Sn7Si5 in P3m1, -1% equibiaxial strain in (0001) by PBE -> calculated band gap 0.00 eV
PbSiN2 in P3m1, +1% equibiaxial strain in (0001) by HSE06@PBE -> calculated band gap 1.45 eV
Fe2Co5Ni in P4/mmm by r2SCAN -> calculated band gap 0.00 eV
GaBNAs in P-6m2, P = 0.5 GPa by r2SCAN+rVV10 -> calculated band gap 0.16 eV
HfPtS4 in P2/m, +0.8% biaxial strain in the (100) plane by rVV10 -> calculated band gap 0.65 eV
Zr4Bi5P3 in Pm by LDA -> calculated band gap 0.00 eV
ZrClF in P6_3/mmc, at the lattice parameters of TiClF by LDA -> calculated band gap 0.00 eV
ordered Mg0.375Zn0.625O in Pm, +2.25% shear, axes [001] and [010] by PBE0@PBE -> calculated band gap 4.00 eV
tetragonal perovskite monostrontium ruthenate in I4/mcm, -1.6% equibiaxial strain in (100) by PBE -> calculated band gap 0.00 eV; vs experiment: unstrained SrRuO3 (Pnma): band gap 0 eV (a metal, no gap)
ordered MoS1.25Se0.25Te0.5 in P3m1, P = 1 GPa by PBE+D3(BJ) -> calculated band gap 0.00 eV
ordered Sn0.1Si0.9 in Imm2 by GFN1-xTB (tight binding) -> calculated band gap 0.15 eV
rutile (titanium(IV) oxide), +3% shear, axes [001] and [100] by PBEsol -> calculated band gap 1.82 eV; vs experiment: unstrained TiO2 (rutile, P42/mnm): band gap 3.0 eV
LaYO3 (lanthanum yttriate) in P3m1 by WC -> calculated band gap 3.99 eV
GeSe in P63mc by HSE03 -> calculated band gap 1.15 eV; vs experiment: GeSe (Pnma): band gap 1.13 eV (single crystal, room-temperature absorption)
Rb2SnAs2 in Ibam by r2SCAN -> calculated band gap 1.18 eV
NbMo3Se8 in Pm by optB88-vdW -> calculated band gap 0.00 eV
TiSe2 (titanium(IV) selenide), two-dimensional (2D) nanosheet, at the lattice parameters of TiS2 by HSE06 -> calculated band gap 0.00 eV
Sc2BN3 in P3m1 by r2SCAN -> calculated band gap 2.00 eV
PdAu3Sn in P3m1, (0001)-plane biaxial strain: -2.25%, cell clamped out of plane by PBE -> calculated band gap 0.00 eV
YGaN2 in P-4m2 by GW (G0W0 from PBE) -> calculated band gap 1.02 eV
delafossite silver aluminium oxide in R-3m by r2SCAN+D3(BJ) -> calculated band gap 1.94 eV; vs experiment: band gap 3.2 eV (3-layer polytype, powder, diffuse reflectance)
ordered AlP0.25Sb0.5As0.25 in Pm by PBEsol+D3(BJ) -> calculated band gap 0.53 eV
RuOS in Pmn2_1, +1.6% equibiaxial strain in (001) by GW (G0W0 from PBE) -> calculated band gap 2.02 eV
rock salt scandium(III) nitride, uniaxial strain ε = -1.2% along [110] by LDA -> calculated band gap 0.00 eV; vs experiment: unstrained ScN (Fm-3m): band gap 0.9 eV
chalcopyrite magnesium silicon nitride by HSE06@PBE -> calculated band gap 4.76 eV; vs experiment: MgSiN2 (Pna21): band gap 5.6 eV (X-ray emission and absorption)
ZnSiN2 (zinc silicon nitride) in P3m1 by r2SCAN0 -> calculated band gap 2.88 eV
SnO2 in P6222 by PBE -> calculated band gap 1.92 eV; vs experiment: SnO2 (rutile, P42/mnm): band gap 3.8 eV (powder, UV-vis-NIR diffuse reflectance)
AsGa2AlN4 in P-42m by PBEsol -> calculated band gap 0.00 eV
tetragonal hafnium(IV) oxide by r2SCAN+SOC -> calculated band gap 5.28 eV; vs experiment: HfO2 (phase not stated): band gap 5.8 eV (approximate value)
CdZn2Te3 in P3m1, uniaxial strain ε = -1% along [1-100] by HSE06@PBE -> calculated band gap 1.44 eV
WTeMo2O12 in P4, -2.25% equibiaxial strain in (100) by B3LYP -> calculated band gap 2.28 eV
cubic lead hafnium oxide in Pm-3m, initialized in Pm-3m symmetry by HSE06 -> calculated band gap 3.53 eV; vs experiment: PbHfO3 (perovskite, Pbam): band gap 3.4 eV (optical measurement)